antiperovskite RhFe<sub>3</sub>N was studied in DFT (r2SCAN), where its net moment equals 1.9 μB/atom. Experimentally, it has a saturation moment per atom of 1.66 μB (powder, saturation magnetisation).
CuRh<sub>2</sub>Fe (Fm-3m) was studied in DFT (r2SCAN), where its bulk modulus equals 212 GPa.
ordered In<sub>0.25</sub>Ga<sub>0.75</sub>Te (I422) was studied in DFT-PBEsol, where its net moment equals 0.0 μB/atom.
Within DFT (r2SCAN), CeNi5 (P6/mmm) is found to have a density of 8.96 g/cm³, an energy above competing phases of -45 meV/atom, a cohesive energy of 4.84 eV/atom and a states at Fermi level of 0.83 per eV per atom. Experimentally, it has a density of 8.75 g/cm³ (CaCu5 type, X-ray density from lattice constants).
Sc<sub>2</sub>O<sub>2</sub>Se (P-3m1) was studied in DFT (r2SCAN), where its shear modulus equals 77 GPa and its Young's modulus equals 194 GPa.
the AlFe<sub>3</sub>Sc<sub>2</sub> (10-10) surface (P6<sub>3</sub>/mmc) was studied in DFT (r2SCAN), where its work function equals 3.6 eV.
LuNaCl<sub>4</sub> (Pbcn) was studied in hybrid DFT (HSE06), where its theoretical band gap equals 6.4 eV.
SnRhRbO<sub>4</sub> (P2<sub>1</sub>/m) was studied in DFT (r2SCAN), where its density equals 5.51 g/cm³ and its cohesive energy equals 4.54 eV/atom.